Computed values

| compound | symmetry | case | functional | result | lab value |
|---|---|---|---|---|---|
| cinnabar HgTe | - | magnesium replacing mercury, Mg doping level: 16.7% | GGA-PBEsol | calculated widest gap in the density of states around E_F 0.428 eV; calculated E_LUMO − E_HOMO 0.428 eV | undoped HgTe (F-43m): band gap = 0 eV (a semimetal, at an unstated temperature) |
| Pt6AlIn | Fm-3m | - | HSE | density of electronic states g(E) within roughly 0.4 eV on either side of the Fermi level 0.516 states/eV per atom; Hill shear modulus 80.39 GPa; Young's modulus E in the Hill approximation 216.4 GPa; C11 316.2 GPa; C12 193.3 GPa; C44 96.23 GPa | - |
| HfNi2Ti | - | (11-20) thin film, ~8 Å thick, indexed on the ordered crystal's axes, outermost Ni replaced by Co | GGA-PBEsol | avg. NN distance r_NN 2.394 Å; thickness excluding van der Waals radii 6.175 Å; separation between a replacement atom and the closest atom in the rest of the thin film 2.357 Å | - |
| (11-20) AsNiPZr2 surface | P6_3/mmc | 3.8 Å slab | PBEsol+DMFT | long-time d-shell moment in the paramagnet (maximum over sites) 0.089 μ_B; max. instantaneous d moment 1.001 μ_B; effective mass enhancement 1.094 | - |
| (100) FH3K4 surface | I4/mmm | 8.2 Å slab | r²SCAN | valence band maximum below the vacuum level 3.95 eV | - |
| AgDySb2 | P4/nmm | - | GGA-PBEsol | length of lattice vector a 4.305 Å; unit-cell edge length c 10.12 Å; theoretical density 9.101 g/cc; avg. NN distance r_NN 2.969 Å; minimum interatomic distance 2.846 Å | a = 4.266, c = 10.454 Å (diffraction) |
| Pt4S2Se3Te3 | Pm | I substituting for Te (site 2 of 3), 16.7% I | r²SCAN | density of electronic states g(E) within roughly 0.4 eV on either side of the Fermi level 0.307 states/eV per atom | - |
| Rh4Ru | C2/m | - | GGA-PBEsol | bulk modulus B_0 305 GPa | - |